| Crystal | Space group | Method | Result | measured |
|---|---|---|---|---|
| huntite-type NdGa3B4O12 | - | r²SCAN+rVV10 | energy of formation -2.64 eV/atom | - |
| RuMoNb3 | Cmcm, orthorhombic | r²SCAN+rVV10 | volume 16.4 Å³/atom | - |
| AlCoSc | Amm2, orthorhombic | r2SCAN meta-GGA | calculated band gap 0.00 eV | - |
| Ta2NiO6 | P4_2/mnm, tetragonal | r2SCAN meta-GGA | density 8.45 g/cm³; energy above competing phases -32 meV/atom; cohesive energy 6.87 eV/atom | - |
| Sr2BN2F | Pnma | HSE06 hybrid DFT | calculated band gap 3.78 eV | - |
| Ni3ScSi2 | P6/mmm, hexagonal | r2SCAN meta-GGA | shear modulus 99 GPa; Young's modulus 250 GPa | - |
| SrB2S4 | P2_1/c, monoclinic | r2SCAN meta-GGA | volume 19.0 Å³/atom | volume 18.67 Å³/atom (diffraction) |
| Ba3Ga4 | Immm | r2SCAN meta-GGA | volume 32.7 Å³/atom | - |
| ScLi5Cl8 | Cmmm, orthorhombic | HSE06 hybrid DFT | calculated least direct gap 5.62 eV | - |
| OsSbTe | P2_1/c, monoclinic | an optimally tuned hybrid (PBE-based) | tuned share of exact exchange at short range 4.6 %; spread of the Wannier function that it's tuned on 2.69 Å² | - |
| Sr2SiO4 | P-3m1, trigonal | AFQMC on cohesion (with the RPA's size correction) | cohesive energy by AFQMC 5.866 eV per atom; share of the cohesive energy that comes from correlation 31 % | - |
| CaSbF5 | Pbcm, orthorhombic | r2SCAN meta-GGA | shear modulus 25 GPa; Young's modulus 66 GPa | - |